First-principles data

| formula | symmetry | case | functional | remark | result | measured |
|---|---|---|---|---|---|---|
| MgSb2 | I4_122, tetragonal | - | DFT-PBEsol | - | elastic modulus C33 60.79 GPa; elastic modulus C44 17.03 GPa; maximum zone-centre vibrational frequency of the computational cell 256.2 cm-1; ν (Hill average) 0.335 | - |
| InGa2P2As | Cm, monoclinic | - | DFT-HSE06 | - | theoretical electronic band gap 1.7 eV | - |
| CsRb2Au3As2 | R-3m, rhombohedral | - | GW (G0W0@r2SCAN) | - | theoretical electronic band gap 1.9 eV | - |
| Ba2ZrSnO6 | Fm-3m | at 4 GPa | DD-RSH-CAM | - | theoretical electronic band gap 7.5 eV | BaZr0.5Sn0.5O3 (alloy, Pm-3m) at ambient pressure: band gap = 4.2 eV (UV-vis diffuse reflectance at room temperature) |
| Cu6Al2B | Fm-3m, cubic | - | TM | doubtful: it includes the strain energy of another functional's geometry | E_f 0.0 eV/atom | - |
| MgZn5O6 | P-3m1, trigonal | - | DFT-r2SCAN | - | E_f -1.8 eV/atom | - |
| ordered In0.2Al0.8Sb0.6As0.4 | R3m, rhombohedral | - | mTASK | - | hole effective mass (harmonic mean over directions) 0.256 m₀ | - |
| Zr2TaNb5Se12 | P1 | - | MACE-MPA-0+D3(BJ) (machine-learned potential) | - | E_f -0.8 eV/atom | - |
| RbBr | P63/mmc | - | AFQMC | - | E_coh 3.076 eV/atom | RbBr (Fm-3m): cohesive energy = 584 kJ/mol, or 3.03 eV per atom (heats of formation) |
| MgGaAlSeSTe2 | P1, triclinic | +1.5% equibiaxial strain in (010) | r2SCAN+D4 | - | mean electronic dielectric constant ε∞ 5.986; long-wavelength refractive index n∞ averaged over polarisation directions 2.447 | - |
| BaSrIn | F-43m | - | DFT-HSE06 | - | DOS within ~0.2 eV of EF 1.352 states/eV per atom; mean carrier speed at the Fermi energy 2.017 10⁵ m/s; Hill shear modulus 7.14 GPa; isotropic Young's modulus in the Voigt–Reuss–Hill (VRH) scheme 18.86 GPa; elastic modulus C11 32.86 GPa; elastic modulus C12 9.80 GPa | - |
| Hf4TaW3Si4 | I-42m | -2.25% biaxial strain in the (001) plane, other dimensions held | DFT-PBEsol | doubtful | DOS within ~0.4 eV of EF 0.450 states/eV per atom | - |
| CaY2SnO6 | R3, rhombohedral | - | DFT-HSE06 | without LO-TO splitting | maximum zone-center phonon frequency (no LO-TO splitting) 610 cm-1 | - |
| CdHg2ZnTeS3 | Amm2 | +6.75% shear strain between [010] and [001] | B1WC | - | theoretical electronic band gap 0.8 eV | - |
| B3AlPSb3 | R3m, rhombohedral | - | MACE-MPA-0 (machine-learned potential) | without LO-TO splitting | maximum zone-center phonon frequency (no LO-TO splitting) 510 cm-1 | - |
| GaSb3STe5 | R3m, rhombohedral | at 2 gigapascals | rVV10 | - | minimum optical phonon frequency ω_min at the Γ point (imaginary modes negative) 23.46 cm-1 | - |
| Zr2CuAs4 | P-4m2, tetragonal | +1.5% equibiaxial strain in (001) | DFT-PBEsol | - | theoretical electronic band gap 0.0 eV | - |
| CsRbPbZn2S4 | Cm | - | DFT (LDA) | doubtful: it includes the strain energy of another functional's geometry | excess enthalpy over a mechanical mixture of C2/m Cs2PbZn2S4 and C2/m Rb2PbZn2S4 2.564 meV atom⁻¹ | - |
| Ru3Pt | Pm-3m, cubic | - | MACE-MPA-0 (machine-learned potential) | - | minimum optical phonon frequency ω_min at the Γ point (imaginary modes negative) 95.11 cm-1 | - |
| Cd4SnSe2Te3 | R3m, rhombohedral | - | DFT-PBEsol | - | E_f -0.4 eV/atom | - |
| In5SnBi3Te | P1, triclinic | - | DFT-PBEsol | - | E_f 0.0 eV/atom | - |
| chalcopyrite CuInS2 | I-42d | -3% biaxial strain in the (001) plane | DFT-HSE06 | - | theoretical electronic band gap 1.2 eV | unstrained CuInS2 (chalcopyrite, I-42d): band gap = 1.5 eV (298 K) |
| InPOTeSe2 | P1 | - | DFT-HSE06 | doubtful | me* 0.35 m₀ | - |
| BaZrAs2O8 | P-3m1, trigonal | - | DFT-r2SCAN | - | me* 0.70 m₀ | - |
| Sc2InN3 | P-3m1, trigonal | - | RPA@r2SCAN | - | E_f -1.3 eV/atom | - |
| Ca2HgZnTe4 | R3m | - | DFT-PBEsol | - | hole effective mass (harmonic mean over directions) 0.182 m₀ | - |
| HfTaB2 | Amm2 | - | MS-B86bl | - | cell volume per atom 12 Å³/atom | - |
| ZrMoN2 | P312, trigonal | - | DFT-HSE06 | - | DOS within ~0.4 eV of EF 0.239 states/eV per atom | - |
| La2Sn2Te | R-3m | - | DFT-PBEsol | - | cell volume per atom 31 Å³/atom | - |
| LaPdTe | P-6m2, hexagonal | - | PET-OMat-S (machine-learned potential) | - | cell volume per atom 26 Å³/atom | - |
| ordered CaTiSn0.5Si0.5O5 | C2, monoclinic | +1.5% equibiaxial strain in (010) | DFT-r2SCAN | without LO-TO splitting | maximum zone-center phonon frequency (no LO-TO splitting) 921 cm-1 | - |
| ordered ZnS0.8Te0.2 | P3m1, trigonal | - | r2SCAN+D3(BJ)-ATM+SOC | - | theoretical electronic band gap 0.4 eV | - |